| Formula | Symmetry | Theory | Cell volume per atom [Å3/atom] | measured |
|---|---|---|---|---|
| intermetallic LaYRh | P2₁/c | r²SCAN | 30 | - |
| Na2Cu(CO3)(SO4) | P21/m | r²SCAN | 13 | - |
| TaNb2Pd | P4mm | r²SCAN | 17 | - |
| YbRhC₂O₆ | P1̄ | r²SCAN | 11 | - |
| potassium iron rhodium selenide (KFeRhSe₃) | P1̄ | r²SCAN | 23 | - |
| intermetallic Pd₃Au₂Zn | Cmmm | r²SCAN | 16 | - |
| intermetallic Ca₃Pt₂ | P3̄m1 | r²SCAN | 25 | - |
| intermetallic BaLa₅In₄ | P4/mmm | r²SCAN | 35 | - |
| magnesium scandium zirconium nitride (MgScZr₂N₄) | Imma | r²SCAN | 12 | - |
| iron cobalt iridium silicide (Fe₄CoIrSi₂) | P4̄m2 | r²SCAN | 12 | - |
| C₉H₁₂ClN₃O₄ | P1̄ | r²SCAN+rVV10 | 9 | - |
| LiH2C5O4 | P-1 | r²SCAN | 10 | volume 10.37 Å³/atom (150 K, diffraction) |
| CuRuO4 | I41/a | r²SCAN+U+rVV10 | 11 | - |
| CsGeNbS₅ | P1̄ | r²SCAN+rVV10 | 26 | - |
| intermetallic Ir₂Zn₃Al₈ | Cmmm | r²SCAN | 17 | - |
| PbGe3Se4 | Pm | r²SCAN+rVV10 | 25 | - |